GGA-PBEsol predicts that Hf2FeRh (P4/mmm) (remark: without LO-TO splitting) has a highest zone-center phonon frequency of 211 cm-1.

PET-OMAD-S (machine-learned potential) predicts that SrMgIn2Zn2 (P-3m1) (remark: without LO-TO splitting) has a highest zone-center phonon frequency of 178 cm-1.

r²SCAN gives W8Hg (I4/mmm) (+3.6% uniaxial strain along [001]) (remark: without LO-TO splitting) a highest zone-center phonon frequency of 213 cm-1.

SevenNet-l3i5 (machine-learned potential) gives Ga2Si2O7 (C2/m) (remark: without LO-TO splitting) a highest zone-center phonon frequency of 1191 cm-1.

r2SCAN+D3(BJ) gives Sb2S3 (P21/c) (remark: without LO-TO splitting) a highest zone-center phonon frequency of 352 cm-1.

vdW-DF2 predicts that ZrSe2 (R3m) (remark: without LO-TO splitting) has a highest zone-center phonon frequency of 219 cm-1.

r²SCAN predicts that CdFe2SiP (I4mm) (remark: without LO-TO splitting) has a highest zone-center phonon frequency of 470 cm-1.

r²SCAN predicts that Ca3Fe2O5 (Immm) (remark: without LO-TO splitting) has a highest zone-center phonon frequency of 620 cm-1.

r²SCAN gives ordered Ba0.5Ca0.5IrGe3 (Amm2) (remark: without LO-TO splitting) a highest zone-center phonon frequency of 246 cm-1.

r²SCAN gives Pt3RhCu2Al6 (I4mm) ((001) biaxial strain, ε = -1%) (remark: without LO-TO splitting) a highest zone-center phonon frequency of 343 cm-1.

PET-OMat-S (machine-learned potential) predicts that TiNiSi4 (R-3m) (remark: without LO-TO splitting) has a highest zone-center phonon frequency of 390 cm-1.

MACE-MPA-0 (machine-learned potential) predicts that CrTiSi2C4 (P3m1) (remark: without LO-TO splitting) has a highest zone-center phonon frequency of 706 cm-1.

r²SCAN predicts that CaHN (Pnma) (remark: without LO-TO splitting) has a highest zone-center phonon frequency of 3357 cm-1.

MACE-MPA-0 (machine-learned potential) predicts that RuIn3 (P42/mnm) (under uniaxial strain of +2.4% in the [110] direction) (remark: without LO-TO splitting) has a highest zone-center phonon frequency of 223 cm-1.

r2SCAN+D3(BJ)-ATM gives rock-salt AlN ((001) biaxial strain, ε = -2.4%) (remark: without LO-TO splitting) a highest zone-center phonon frequency of 577 cm-1. Experimentally, AlN (F-43m) has a highest zone-centre phonon of 646 cm⁻¹ (film, infrared spectroscopic ellipsometry).

PET-OMat-S (machine-learned potential) predicts that K2NiF4-type Ca2SiO4 (I4/mmm) ((100) biaxial strain, ε = +1%) (remark: without LO-TO splitting) has a highest zone-center phonon frequency of 720 cm-1.